Simulation summary

According to PBEsol, a 2D form of GeS2 (+1.6% in-plane biaxial strain) has an electron affinity of 4.4 eV.

At the r2SCAN level, a 2D form of Bi2SeTe2 shows an electron affinity of 4.4 eV.

At the vdW-DF-cx level, Ba2ZrTiO6 (Pmm2, orthorhombic) (ε_biax = +0.5% in the (010) plane) (remark: doubtful) shows a hole mass (harmonic mean over directions) of 1.276 m_e.

At the LDA level, a 2D form of HfZrSeS3O2 shows a hole mass (harmonic mean over directions) of 0.340 m_e.

At the PBE level, Zn2GeSiN4 (P2_1, monoclinic) (ε_biax = +4.5% in the (100) plane) shows a lattice constant a of 5.265 Å, a lattice constant b of 5.384 Å, a lattice constant c of 6.694 Å, a density of 5.032 g/cm³, a mean distance to the nearest neighbour of 1.884 Å and a shortest distance from Ge to its first shell of neighbours of 1.888 Å.

According to MACE-MPA-0 (machine-learned potential), RuAl2 (I4/mmm) (-1% biaxial strain in the (001) plane) (remark: without LO-TO splitting) has a highest zone-center phonon of 425 cm-1.

According to MS2, anti-NiAs-type NbN (relaxed from P63/mmc polymorph 2) has a calculated band gap of 0.0 eV. Experiment gives NbN (phase not stated) a band gap of 0 eV (a metal, no gap).

At the PBEsol+D3 level, CaSe2 (I4/mmm) (+2% uniaxial strain along [001]) (remark: without LO-TO splitting) shows a highest zone-center phonon of 226 cm-1.

According to PBEsol, GaAl2As3 (Imm2, orthorhombic) (under 3 GPa pressure) has a static dielectric constant of 12.

According to GFN1-xTB (tight binding), hexagonal close-packed Rh has a bulk modulus of 191 GPa. Experimentally, Rh (fcc, Fm-3m) has a bulk modulus of 280.1 GPa.

At the PBEsol level, MgCd3Te4 (Cm, monoclinic) (ε_biax = +2.4% in the (010) plane) shows a calculated band gap of 0.8 eV.

According to LDA, AuSbO2 (R-3m) has a formation energy of -0.7 eV/atom.

At the PBEsol level, MnP4 (I4/mmm, tetragonal) (input symmetry Immm) (remark: not the ground state) shows a volume of 14 Å³/atom. Experiment gives MnP4 (P-1) a volume of 14.60 Å³/atom (diffraction).

At the HSE06 level, LaZrNO2 (I212121) (on the lattice of LaTiNO2) shows a calculated smallest direct gap of 3.832 eV. Experimentally, unstrained LaZrNO2 (Pnma) has a band gap of 2.8 eV.

At the PBE level, Hf3ZrC2N2 (C2/m, monoclinic) (ε_biax = -1.2% in the (001) plane) shows a longest distance from Zr to its first shell of neighbours of 2.337 Å and a strain normal to the (001) plane of 0.635 %.

At the LDA level, NbP (I41md) (remark: without LO-TO splitting) shows a highest zone-center phonon of 396 cm-1. Experiment gives NbP (I41md) a highest zone-centre phonon of 391 cm⁻¹ (single crystal, Raman at room temperature).